Simulation summary

Task: estimate the PET-OMat-S (machine-learned potential) result for Na6ZnSn2 [C2/m] (biaxial ε∥ = -1.6%, (010) plane).
Answer: cell volume per atom 28.2 A^3/atom
Measurements on unstrained Na6ZnSn2 (C2/m) find a volume of 28.26 Å³/atom (293 K, diffraction).

Task: estimate the r2SCAN+rVV10 result for ordered Cd0.5Mg0.5O [P4/nmm].
Answer: cell parameter a 3.997 angstrom, lattice parameter c 6.473 angstrom, crystal density 5.419 g cm⁻³ and mean NN distance 2.096 angstrom

Q: What does MACE-MPA-0 (machine-learned potential) give for Co3PtTe4 [P2/m]?
A: The min. optical phonon freq. at Γ (imag. as negative) is -48.25 cm^-1.

Task: estimate the BLYP result for Zn2TeS [P-4m2] (remark: without LO-TO splitting).
Answer: ω_max(Γ) 234 cm^-1